DFT results

Experiment gives unstrained TaLuO4 (P2/c) a volume of 11.92 Å³/atom (diffraction). Within DFT-PBEsol, M-type TaLuO₄ (C2/c, no. 15) (biaxially strained by -1.6% in the (001) plane) is found to have a volume of 11.5 Å³/atom. Sn₂Rb₂PSb (P3m1, no. 156) was studied in DFT (LDA) (remark: without LO-TO splitting), where its highest zone-center phonon frequency equals 276 cm-1.